Compound & Space group & Case & measured & Functional & Result \\
\hline
monoclinic AgBi$_{3}$O$_{6}$ & P2/m & - & - & r2SCAN & G 33 GPa; modulus of elasticity 87 GPa \\
monoclinic calcium metavanadate & C2/m & - & bulk modulus 49.1 GPa (powder, high-pressure synchrotron X-ray diffraction) & r2SCAN & incompressibility 34 GPa \\
elpasolite Cs2KInF6 & Fm-3m & - & - & r2SCAN & ion-clamped dielectric constant (r²SCAN) 2.19 \\
rock-salt lead telluride & Fm$\bar{3}$m & - & - & G0W0@r²SCAN (with r²SCAN's spin-orbit coupling added) & calculated lowest direct energy gap at the G0W0 level including spin–orbit interaction 0.30 eV; lowest direct bandgap relative to the fundamental bandgap (one-shot GW with spin-orbit interaction) 0.00 eV \\
triclinic Gd$_{2}$AsO$_{5}$ & P$\bar{1}$ & (100) surface plane & - & r2SCAN & surface energy 0.3 J m⁻² \\
monoclinic K$_{2}$Mn$_{3}$S$_{4}$ & P2/c & - & - & Meep, on r²SCAN with the gap of HSE06 & wire grid polarizer contrast ratio at 248 nm 18.9 dB; transmittance of the wire-grid polariser at a wavelength of 248 nm 55 % \\
H-lanthanum borate & P2$_{1}$/m & - & - & r2SCAN & κ$_{L}$ along the highest-κ direction at room temperature (r2SCAN, BTE) 3.21 W/(m K) \\
rhombohedral Cs$_{3}$(CO$_{3}$)F & R$\bar{3}$c & - & - & r2SCAN & ion-clamped dielectric constant (r²SCAN) 2.48 \\
tetragonal Mg$_{5}$Al$_{2}$Te$_{8}$ & I$\bar{4}$m2 & (110) surface plane & - & r2SCAN & surface energy 0.4 J m⁻² \\
NaCl-type scandium phosphide & - & - & - & Meep, on r²SCAN & wire grid polarizer contrast ratio at 248 nm 31.8 dB; transmittance of the wire-grid polariser at a wavelength of 248 nm 45 % \\
orthorhombic RbMoSbO$_{6}$ & Ima2 & - & - & G0W0 with spin-orbit coupling & calculated E$_{gap}$ 4.4 eV \\
orthorhombic Ba$_{3}$Ga$_{3}$As & Imm2 & - & - & r2SCAN & G 21 GPa; modulus of elasticity 52 GPa \\